Calculated properties

With r2SCAN, we obtain for orthorhombic hafnium rhodium boride Hf₃RhB₄ [Pmmm, orthorhombic] a formation enthalpy of -1.00 eV per atom. With r2SCAN, we obtain for Zr4Ge2Bi [Cmce] a formation enthalpy of -0.79 eV per atom. Calculations on cubic intermetallic Co₇Al [Fm3̄m, cubic] with r2SCAN yield a formation enthalpy of -0.07 eV per atom. Calculations on trigonal intermetallic Cs₃Ag₁₄Cd₁₀ [P3̄, trigonal] with r²SCAN+rVV10 yield a formation enthalpy of -0.03 eV per atom. Calculations on LaV3O9 [P63/m] with r2SCAN yield a formation enthalpy of -2.75 eV per atom. With r²SCAN+rVV10, we obtain for BiRuS [P21/c] a formation enthalpy of -0.38 eV per atom. With HSE06, we obtain for orthorhombic lithium bismuth oxide LiBiO₂ [Ibam, orthorhombic] a formation enthalpy of -1.46 eV per atom. Calculations on Ru2TeS3 [R3] with r²SCAN+rVV10 yield a formation enthalpy of -0.56 eV per atom. Calculations on orthorhombic intermetallic SrPtAl₄ [Pmma, orthorhombic] with r2SCAN yield a formation enthalpy of -0.62 eV per atom. With r2SCAN, we obtain for tetragonal lanthanum oxide La₃O [I4/mmm, tetragonal] a formation enthalpy of -1.50 eV per atom. Calculations on Li8BaPt4 [I4/mmm] with r2SCAN yield a formation enthalpy of -0.54 eV per atom. Calculations on orthorhombic gold gallium aluminum sulfide Au₁₇GaAl₁₈S₃₆ [Amm2, orthorhombic] with HSE06 yield a formation enthalpy of -0.84 eV per atom. Calculations on trigonal NaLi₂In₄Rh₅F₃₀ [P3̄, trigonal] with r2SCAN yield a formation enthalpy of -2.37 eV per atom. With r²SCAN+rVV10, we obtain for monoclinic lanthanum palladium thorium telluride La₄Pd₂ThTe₈ [P2₁, monoclinic] a formation enthalpy of -1.57 eV per atom. With r²SCAN+rVV10, we obtain for tetragonal HgAl₂GeAs₄ [I4̄2m, tetragonal] a formation enthalpy of -0.29 eV per atom. With r²SCAN+rVV10, we obtain for rhombohedral cesium bismuth oxide CsBiO₂ [R3̄, rhombohedral] a formation enthalpy of -1.42 eV per atom. With r2SCAN, we obtain for orthorhombic cesium yttrium germanide CsY₄Ge₅ [Cmcm, orthorhombic] a formation enthalpy of -0.80 eV per atom. With r²SCAN+rVV10, we obtain for tetragonal CuTe (cupric telluride) [P4/nmm, tetragonal] a formation enthalpy of -0.07 eV per atom. In experiments on CuTe (Pmmn), the formation enthalpy is -23.19 kJ/mol (powder, 298 K, high-speed emf). Calculations on cubic lithium nickel iridium silicide LiNiIrSi [F4̄3m, cubic] with r2SCAN yield a formation enthalpy of -0.62 eV per atom. With PBEsol, we obtain for trigonal titanium tin oxide Ti₂SnO₆ [P3̄1m, trigonal] a formation enthalpy of -2.62 eV per atom. With r²SCAN+rVV10, we obtain for orthorhombic cadmium beryllium selenide CdBeSe₂ [Pna2₁, orthorhombic] a formation enthalpy of -0.81 eV per atom. With r²SCAN+rVV10, we obtain for orthorhombic barium scandium telluride BaSc₂Te₄ [Pnma, orthorhombic] a formation enthalpy of -1.67 eV per atom. With r2SCAN, we obtain for hexagonal thulium nickel aluminum silicide Tm₃NiAl₃Si₂ [P6̄2m, hexagonal] a formation enthalpy of -0.79 eV per atom. Calculations on orthorhombic gadolinium magnesium aluminum oxide GdMgAlO₄ [Pnma, orthorhombic] with r2SCAN yield a formation enthalpy of -3.29 eV per atom.